PBEsol predicts that La<sub>4</sub>Zr<sub>4</sub>Bi<sub>3</sub>Pb [I4mm] has a volume of 28.5 Å³ per atom.
r²SCAN gives Y<sub>2</sub>IrAgC [P4/mmm] a volume of 19.4 Å³ per atom.
PBEsol gives YGaAl<sub>2</sub>N<sub>4</sub> [Cm] (using the ScGaAl<sub>2</sub>N<sub>4</sub> cell parameters) a calculated smallest direct gap of 3.033 eV.
MACE-MPA-0 (machine-learned potential) predicts that CaVZnF<sub>6</sub> [P312] (+3.6% (0001) biaxial strain) has an energy difference ΔE with respect to the unstrained lattice of 10.69 meV per atom and a mean in-plane stress σ<sub>∥</sub> (positive = tensile) of 3.631 GPa.
HSE06 predicts that ordered Mg<sub>0.5</sub>Zn<sub>0.5</sub>Sr [Fm-3m] has a softest optical mode frequency at q = 0 (negative if unstable) of 58.28 1/cm.
PBEsol gives YAgAu<sub>2</sub> [I4/mmm] a softest optical mode frequency at q = 0 (negative if unstable) of 71.79 1/cm.
r2SCAN+rVV10 gives Sc<sub>2</sub>S<sub>3</sub> [P-3m1] a calculated smallest direct gap of 2.602 eV. Experimentally, Sc2S3 (Fddd) has a band gap of 2.8 eV.
PBE0-1/3 gives Mg3ZnO4 [Cmmm] a calculated smallest direct gap of 6.941 eV.
r2SCAN+rVV10 gives ordered TiS<sub>0.5</sub>Se<sub>0.5</sub>Te [P3m1] (-2.4% (0001) biaxial strain) (remark: without LO-TO splitting) a highest optical phonon frequency at Γ of 364 1/cm.
PBEsol predicts that NbTa<sub>2</sub>Mo<sub>6</sub> [P-31m] has a compression modulus of 254 GPa.
HSE06 predicts that MgPbSe<sub>2</sub> [Pmn2<sub>1</sub>] has a volume of 27.4 Å³ per atom.
r²SCAN gives ordered Mg<sub>0.25</sub>Hg<sub>0.75</sub>S [I-42m] an E<sub>f</sub> of -0.58 eV/atom.
HSE06 gives CaZrSb [P4/nmm] a D(E) averaged from about 0.2 eV below to about 0.2 eV above E<sub>F</sub> of 0.240 states/eV per atom.
r²SCAN predicts that BeCu<sub>2</sub>SnTe<sub>4</sub> [I-42m] has an E<sub>f</sub> of -0.23 eV/atom.
r²SCAN gives PtIn2 [Fm-3m] (-1.2% biaxial strain in the (111) plane) a cell parameter a of 6.384 Å, a calculated density of 10.85 g/cm³, an average nearest-neighbor distance of 2.757 Å, a shortest Pt–X distance (X in the first shell) of 2.757 Å, a longest Pt–neighbour distance in the first coordination sphere of 2.787 Å and a perpendicular strain ε<sub>⊥</sub> along the (111) normal of 1.360 %. Experimentally, unstrained PtIn2 (cubic, Fm-3m) has a = 6.366 Å. Experimentally, unstrained PtIn2 (damiaoite, Fm-3m) has a density of 10.94 g/cm³.
r²SCAN predicts that BaCuAuF<sub>6</sub> [C2] has a softest optical mode frequency at q = 0 (negative if unstable) of 59.06 1/cm.
PBEsol predicts that ZrReSn<sub>2</sub>S<sub>8</sub> [C2/m] (remark: without LO-TO splitting) has a highest optical phonon frequency at Γ of 356 1/cm.
MS1 gives ordered Mg<sub>0.25</sub>Cd<sub>0.75</sub>Te [R3m] a volume of 34.9 Å³ per atom.
r²SCAN gives LaYMo<sub>2</sub>N<sub>6</sub> [Amm2] ((010)-plane biaxial strain: -2.25%, cell clamped out of plane) (remark: doubtful) a total (electronic + ionic) dielectric constant of 24.0.
MS-PBEl gives MoSi<sub>3</sub>C<sub>4</sub> [P3m1] a D(E) averaged from about 0.2 eV below to about 0.2 eV above E<sub>F</sub> of 0.161 states/eV per atom.
PBEsol gives HfPdAgAl [F-43m] (pressurized to 5 GPa) (remark: without LO-TO splitting) a highest optical phonon frequency at Γ of 245 1/cm.
r²SCAN gives SrCO<sub>3</sub> [R3m] an E<sub>f</sub> of -2.46 eV/atom. Experimentally, SrCO3 (Pnma) has a formation enthalpy of -1218.4 kJ/mol, or -2.5255 eV/atom (298 K).
B3LYP predicts that SrBrI [P4/nmm] has a calculated VBM–CBM gap of 5.19 eV. Experimentally, SrBrI (Pnma) has an optical gap of 5.7 eV (78 K).
PBEsol+SOC gives CdMoN<sub>2</sub> [P6<sub>3</sub>mc] (using the ZnMoN<sub>2</sub> cell parameters) a D(E) averaged from about 0.2 eV below to about 0.2 eV above E<sub>F</sub> of 0.065 states/eV per atom.
PBEsol gives Lu2BiTe [R-3m] a calculated density of 10.31 g/cm³, an average nearest-neighbor distance of 3.022 Å, a cell parameter a of 4.285 Å, a lattice parameter c of 20.85 Å and a Lu-site bond length averaged over the 6 nearest neighbours of 3.023 Å.
MN15-L gives Ba<sub>2</sub>CuO<sub>3</sub> [Immm] (uniaxial strain ∥ [001]: +1%) a D(E) averaged from about 0.2 eV below to about 0.2 eV above E<sub>F</sub> of 0.111 states/eV per atom.
rVV10 gives Sn2Ge3SeTe4 [R3m] (-2.4% biaxial strain in the (11-20) plane) an energy difference ΔE with respect to the unstrained lattice of 8.213 meV per atom and a mean in-plane stress σ<sub>∥</sub> (positive = tensile) of -1.922 GPa.
HSE06 predicts that FeRh<sub>3</sub>Al<sub>2</sub> [P4/mmm] (uniaxial strain ∥ [100]: -1.5%) has a net magnetic moment μ of 0.77 μ_B/atom.
MVS predicts that ordered Cd<sub>0.5</sub>Zn<sub>0.5</sub>Te [P3m1] has a calculated VBM–CBM gap of 0.29 eV.
MS-PBEl gives Cs<sub>2</sub>SiP<sub>2</sub> [Ibam] a calculated smallest direct gap of 2.282 eV.
HSEsol predicts that Ti<sub>2</sub>Pt<sub>2</sub>NiCuAl<sub>2</sub> [P-4m2] (uniaxial strain ∥ [001]: -2%) has a calculated VBM–CBM gap of 0.00 eV.
r²SCAN predicts that B<sub>5</sub>N<sub>3</sub>As<sub>2</sub> [Amm2] has a volume of 10.9 Å³ per atom.